Formula  Symmetry  Functional  Result  expt.
monoclinic Nb6C5  -  PBEsol  unit-cell parameter a 5.449 Å; lattice parameter b 9.416 Å; unit cell dimension c 5.435 Å; conventional-cell β 109.6 degrees  a = 5.447, b = 9.435, c = 5.447 Å (diffraction, on the paper's own axes)
Ba2ZrPbO6  I4/m  r²SCAN  unit-cell parameter a 5.984 Å; unit cell dimension c 8.523 Å  -